At the r2SCAN+rVV10 level, vacancy-ordered double perovskite cesium hafnium chloride shows a highest vibration at Γ, without the longitudinal shift of 330 cm⁻¹, a strongest Raman line between 120 and 400 cm⁻¹ of 168 cm⁻¹, a scattering efficiency of the strongest Raman line between 120 and 400 cm⁻¹ of 209.2 10⁻⁹ per cm and steradian, a scattering efficiency of all the Raman lines between 120 and 400 cm⁻¹, longitudinal ones aside of 308.1 10⁻⁹ per cm and steradian and a share of the strongest Raman line between 120 and 400 cm⁻¹ in the spectrum's area of 63 %.
At the HSE06 level, TlBiTe2 (thallium bismuth telluride) (R-3m, No. 166) shows a computed least direct gap of 0.67 eV.
At the HSE06 level, CsCl-type potassium iodide shows a computed least direct gap of 4.82 eV. In the lab, KI (B1 (NaCl-type), Fm-3m) shows a band gap of 6.2 eV.
At the r2SCAN+rVV10, fully quasi-harmonic level, Na4MgBi2 (R3m, No. 160) shows a mean linear thermal expansion at 300 K in the full quasi-harmonic approximation by r2SCAN of 43.8 10⁻⁶/K.
At the r2SCAN with independent particles and HSE06's gap, where absorption reaches 1 per μm level, Cu2MoTe4 (I-42m, No. 121) (gap: HSE06, wavelength: 589, thickness: 500) (remark: by direct transitions alone, 0.30 eV above the indirect gap) shows a photon energy at which absorption reaches 1 per μm of 1.20 eV.
At the r2SCAN level, Tl3VO4 (thallium(I) orthovanadate) (P6_3, No. 173) shows a computed band gap of 2.9 eV.
According to r2SCAN, of the electrons alone, at long wavelengths, Rb3Sn2F7 (Fmm2) has a refractive index of 1.547 and a birefringence of 0.012.
According to r2SCAN, Rb3YF6 (R3, No. 146) has a density of 3.58 g/cm³, an energy above competing phases of 20 meV/atom and a cohesive energy of 4.71 eV/atom.
According to r2SCAN+rVV10, Tl2IF (R-3m, No. 166) has a formation energy of -1.2 eV/atom.
At the r2SCAN level, BaAg2CuTe3 (P2_1/m, No. 11) shows a net magnetic moment of 0.0 μB/atom.
According to r2SCAN, K2B6H6 (Fm-3m) has a volume of 12 Å³/atom. When it is measured, the volume is 12.33 Å³/atom (diffraction).
At the linear response in PBEsol level, LaIn3 (Pm-3m, No. 221) shows an electron-phonon coupling λ of 0.48. Experiment gives it an electron–phonon coupling constant of 0.44 (by McMillan's formula, from Tc and heat capacity).
At the PET-OMat, quasi-harmonic to first order (on a structure that the potential relaxed and DFT didn't) level, DyTaN2 (P63/mmc) shows a mean linear thermal expansion at 300 K by a learned potential of 6.1 10⁻⁶/K, a mean linear thermal expansion from 300 to 1000 K by a learned potential of 7.2 10⁻⁶/K, a mean Grüneisen parameter at 300 K by a learned potential of 1.61, a thermal expansion along a at 300 K by a learned potential of 4.9 10⁻⁶/K, a thermal expansion along b at 300 K by a learned potential of 4.9 10⁻⁶/K and a thermal expansion along c at 300 K by a learned potential of 8.4 10⁻⁶/K.
According to phonons alone in r2SCAN, at 300 K, Sr2Pt2Cd (Immm, No. 71) has a mean free path of electrons at 300 K in r2SCAN of 12.3 nm.
At the PBEsol+DMFT at 600 K level, TmCuO3 (R3c, No. 161) (double counting: following, kelvin: 600) (remark: 4f levels left out) shows a magnetic ions' share of the states at the poorer edge of the gap by DMFT, taken as 0 if there is no gap or a wide band sets it of 0.0 %.
At the r2SCAN+rVV10 level, NaSrPO4 (Pnma, No. 62) shows a density of 3.42 g/cm³, an energy above competing phases of 22 meV/atom and a cohesive energy of 5.47 eV/atom.
According to r2SCAN, LiAl3 (I4/mmm, No. 139) has a width of the hyperbolic range of photon energy of 0.00 eV, a chroma C* of 3, a lightness L* of 91, a redness a* of -2, a yellowness b* of -3 and a least plasma energy over polarisations of 8.34 eV.
At the r2SCAN+U level, In3Cr5O12 (R3, No. 146) shows a net magnetic moment of 0.8 μB/atom.
At the derived from HSE06 and from r2SCAN's bands fitted to HSE06's (with spin-orbit coupling) level, wurtzite-kesterite Ag2ZnSiS4 (temperature: 300, bands: hse06, carriers: holes, doping: 19) shows a computed band gap with spin-orbit coupling of 2.92 eV. Measurements on it find an optical gap of 3.28 eV (at an unstated temperature, by diffuse reflectance spectroscopy).
According to r2SCAN+rVV10, AgInP2Se6 (R3, No. 146) has a formation energy of -0.3 eV/atom.
According to HSE06, Suzuki-type Na6MgCl8 has a computed least direct gap of 6.66 eV.
According to phonons alone in r2SCAN, at 300 K, SrRhH2 (P4/mmm, No. 123) has a mean free path of electrons at 300 K in r2SCAN of 41.7 nm.
According to r2SCAN, Na2InReO6 (P21/c) has a density of 6.25 g/cm³, an energy above competing phases of 71 meV/atom and a cohesive energy of 4.78 eV/atom.
According to r2SCAN, ScRu2Si2 (Pbcm, No. 57) (ISPIN = 1) has a volume of 15 Å³/atom.